Simulation summary

crystal	space group	system	expt.	method	remark	volume [A^3/atom]
GaSnAs2	R-3m	at p = 7.5 GPa	-	r²SCAN	-	19.6
zinc-blende CdSe	-	-1% uniaxial deformation along [110]	unstrained CdSe (P63mc): volume 28.05 Å³/atom (diffraction)	MACE-MPA-0 (machine-learned potential)	-	30.2
CrCoO3	R3c	-	-	GGA-PBE	not the ground state	9.3
IrAl3	Pmm2	-	-	PET-OMAD-S (machine-learned potential)	-	14.3
InP3O9	Cc	-0.5% biaxial strain in the (001) plane	unstrained InP3O9 (Cc): volume 13.12 Å³/atom (diffraction)	PET-OMAD-S+D3(BJ) (machine-learned potential)	-	12.9
GeSiN2O	Cm	-1% isotropic strain within the (001) plane	-	MACE-MPA-0 (machine-learned potential)	-	12.9
Pt3IrAl4	R3	+1% uniaxial deformation along [0001]	-	r2SCAN+rVV10	-	14.3
InAlO3	Cm	-	-	vdW-DF2	-	12.6
CsLuS2	R-3m	-	-	revPBE+D3(BJ)	-	27.2
ZrSi	Fm-3m	-	ZrSi (Cmcm): volume 17.49 Å³/atom (diffraction)	GGA-PBE	-	19.7
K2CdZnSb2	P-6m2	-	-	rVV10	-	33.8
CdZn2Te3	C2221	-	-	PET-OMAD-S+D3(BJ) (machine-learned potential)	-	28.8
wurtzite MgSe	P63mc	-	-	MACE-MPA-0 (machine-learned potential)	-	27.1
SiGe	I-4m2	-	-	GGA-PBE	-	22.0
InGa2PAs2	Imm2	-1% biaxial strain in the (001) plane	-	PET-OMAD-S+D3(BJ) (machine-learned potential)	-	22.6
Cu2Sb	P4/nmm	+0.75% biaxial strain in the (001) plane	unstrained Cu2Sb (P4/nmm): volume 16.28 Å³/atom (diffraction)	GGA-PBE	-	16.8
BiNbBr8	C2/m	-1.5% isotropic strain within the (001) plane	-	PET-OMat-S+D3(BJ) (machine-learned potential)	-	31.9
ordered Ta0.5Nb0.5P	P-6	-	-	GGA-PBE	-	18.2
cubic perovskite CsCaBr3	-	at p = 3 GPa	-	GGA-PBE	-	34.2
Fe3CoNi2	Pmmm	at 5 GPa	-	MEAM (force field)	-	11.2
TiReS4	P-6m2	-	-	PBE+D3(BJ)	-	17.6
ordered Pd2Ge0.75Si0.25	Pmm2	-	-	GGA-PBEsol	-	14.4
Ru3Co2NiAl6	Cmmm	-	-	PET-OMat-S (machine-learned potential)	-	12.7
ordered Ge0.25Si0.75	P-4m2	-	-	GFN1-xTB (tight binding)	-	22.6
CsCl-type CaCd	-	-	-	r²SCAN	-	28.0
2H-WSe2	-	-	volume 20.26 Å³/atom (diffraction)	DFT-LDA	-	19.5
LiCuS	P-42m	-	-	r²SCAN	-	14.3
KFeSSe	Cc	-	-	MACE-MPA-0 (machine-learned potential)	not the ground state	25.2
Yb2SO	P4/mmm	+1% isotropic strain within the (001) plane	-	MACE-MPA-0+D3(BJ) (machine-learned potential)	-	17.7
RbYOTe	Pmm2	-0.75% isotropic strain within the (001) plane	-	PET-OMat-S+D3(BJ) (machine-learned potential)	-	32.8
In2GaAlSb4	Pmm2	-3% uniaxial deformation along [010]	-	GGA-PBEsol	-	31.3
ScInAlN3	Imm2	+2.4% uniaxial deformation along [001]	-	SevenNet-l3i5+D3(BJ) (machine-learned potential)	-	10.9